Computed values

formula; symmetry; functional; result; expt.
AlFeTa6; No. 200; r2SCAN meta-GGA; "volume dependence of the magnetic moment, ∂ln m/∂ln V 2.54; inverse volume compressibility 187 GPa"; -
Br4FrKMn; No. 11; r2SCAN+U+rVV10; largest sphere-integrated spin magnetic moment 4.37 Bohr magnetons; -
B2Mo2Ni; No. 127; r2SCAN meta-GGA; volume per atom 10 A^3/atom; B2Mo2Ni (Immm): volume 10.23 Å³/atom (diffraction)
Cs3PbSe8U3; No. 166; HSE06 hybrid DFT; theoretical lowest direct bandgap 0.86 eV; -
CuF6Y; No. 148; r2SCAN meta-GGA; E_f -3.0 eV/atom; -
ScMnPt2; Pmmm; r2SCAN meta-GGA; volume per atom 16 A^3/atom; -
AlTi; No. 63; r2SCAN meta-GGA; "abs(C_Q) for Al 7.35 MHz; max. NQR freq. (Al) 2.20 MHz"; -
YZr2Ga6; P6/mmm; r2SCAN meta-GGA; "partial DOS of Y 4d states at E_F per eV and Y atom 0.52; partial DOS of Zr 4d states at E_F per eV and Zr atom 0.65; partial DOS of Ga 4s states at E_F per eV and Ga atom 0.009; partial DOS of Ga 4p states at E_F per eV and Ga atom 0.11"; -
B2Hf2Mn; No. 127; r2SCAN meta-GGA; "reflectance at 450 nm 55 %; reflectance at 550 nm 50 %; reflectance at 633 nm 47 %; reflectance at 650 nm 47 %"; -
Mo2OF8; C2/m; r2SCAN+U+rVV10; "opposite-spin valence band edge below the VBM 3.06 eV; CBM offset between the two spin channels 0.93 eV"; -
BrCl3Fr4; No. 65; r2SCAN+rVV10; "average Fr Bader charge 0.86 e; average Br Bader charge -0.84 e; average Cl Bader charge -0.87 e"; -
Co2NiPt; No. 119; r2SCAN meta-GGA; "plasma frequency 6.37 eV; RMS Fermi velocity 5.26 ×10⁵ m/s; λ × ρ_0 7.67 ×10⁻¹⁶ Ω m²; minimum unscreened plasma frequency 6.19 eV; maximum Drude plasma frequency 6.71 eV; ρλ along the most favorable axis 6.86 ×10⁻¹⁶ Ω m²"; -